In2Si2O7 (space group C2/m), at 3 GPa / PET-OMat-S (machine-learned potential) / volume per atom 12 Å^3/atom [expt.: In2Si2O7 (C2/m) at ambient pressure: volume = 11.89 Å³/atom (300 K, diffraction)]
VS2, nanosheet / r2SCAN meta-GGA / net magnetic moment μ 0.3 μB/atom